DFT results

Crystal  Symmetry  Functional  Volume [Å³ per atom]  observed
Sc2NiIrAl4  Amm2  r2SCAN  16.5  -
Mg6Ni2Ga  Immm  r2SCAN  18.2  -
KBeUS4  P21/m  r2SCAN  22.6  -
Au8Zn2Si  Cm  r2SCAN  17.4  -
Ag2 Al7 Sr3  R-3m  r2SCAN  21.9  -
YPt2In5  Immm  r2SCAN  22.2  -
Ag1 As2 Na5  P6_3/mmc  r²SCAN+rVV10  24.7  -
Te1 Y3 Zn1  C2/m  r²SCAN+rVV10  27.0  -
Ag1 Ga4  Cmcm  r2SCAN  18.7  -
Na3Tl(NO3)4  R32  r2SCAN  13.8  -
Ir4 Mg1 Sn6  I-42m  r2SCAN  21.1  -
NaLaTi2O6 (sodium lanthanum titanate)  Pmn2_1  r2SCAN  11.5  -
Rh1 V3 Zr2  R-3m  r2SCAN  16.5  -
Al2 Co3 Ti1  Cmmm  r2SCAN  12.0  -
Ga5 Ni2 Y4  P2/m  r2SCAN  20.2  -
La2GaP  Cmcm  r²SCAN+rVV10  28.3  -
Na2BaOS  Cmcm  r2SCAN  20.7  -
Al1 Bi1 Se2  C2/c  r²SCAN+rVV10  24.9  -
YMg3Ni  P21/m  r2SCAN  21.2  -
C16H18FN  C2  r²SCAN+rVV10  8.7  -
Ag1 La1 Y2  P4mm  r2SCAN  30.1  -
Al2 Mg1 Zn3  C2/c  r2SCAN  16.1  -
As1 Ce1 N1 Rh1  P4/nmm  r2SCAN  17.2  -
Cl8 O1 Ta2  C2/m  r²SCAN+rVV10  29.9  -
Ru1 V15  Pm-3m  r2SCAN  13.3  -
Ba4 Cu1 Zn1  P4/mmm  r²SCAN+rVV10  41.0  -
TiFeCoSi  F-43m  r2SCAN  11.6  -
kagome LuV6Sn6  -  r2SCAN  18.2  -
Br6 I2 Mg1 Tl6  Fm-3m  r²SCAN+rVV10  39.3  -
Ag3 La4 Rh1  P4/mmm  r2SCAN  26.4  -
LiH2C5O4  P-1  r2SCAN  10.5  volume 10.37 Å³/atom (150 K, diffraction)
Ag1 Cu3 Mg4  P4/mmm  r2SCAN  15.9  -